Simulation summary

| compound | symmetry | functional | Debye temperature [K] | measured |
|---|---|---|---|---|
| AlB2-type MnB2 | P6/mmm | HSE06 | 901 | Debye temperature = 630 K (calorimetric, low temperature, acoustic modes only convention, low-temperature heat capacity) |
| EuRu4Sb12 | Im-3 | PBE0 | 313 | Debye temperature = 262 K (filled skutterudite, single crystal, calorimetric, fitted together with an Einstein mode) |
| Mn5Si3-type Zr5Si3 | P63/mcm, #193 | HSE06 | 495 | Debye temperature = 434 K (calorimetric, low-temperature specific heat) |
| L12 Rh3Zr | - | HSE06+D3 | 495 | Debye temperature = 436 K (calorimetric) |
| cubic InAs | F-43m, #216 | HSEsol | 257 | Debye temperature = 249 K (bulk value) |
| FeTe2O5Br | P21/c, #14 | r2SCANh | 243 | - |
| AlLiO2 | P41212, #92 | HSE06+D3 | 683 | AlLiO2 (phase not stated): Debye temperature = 676 K (calorimetric, low-temperature heat capacity) |
| Ir3Ge7-type Mo3Sb7 | - | B3LYP | 256 | Debye temperature = 283 K (polycrystal, calorimetric, relaxation calorimetry) |
| body-centered cubic Mo | - | HSE06 | 501 | Debye temperature = 474 K (from the elastic constants, on a single crystal) |
| zincblende CdS | - | HSEsol | 228 | CdS (P63mc): Debye temperature = 215 K (from elastic constants, low-temperature limit, T = 0) |
| Al5Co2 | P63/mmc, #194 | HSE06 | 643 | Debye temperature = 601 K (single crystal, calorimetric, relaxation calorimetry) |
| full-Heusler SnHfNi2 | Fm-3m, #225 | HSE06+D3 | 341 | Debye temperature = 280 K (calorimetric, low-temperature specific heat) |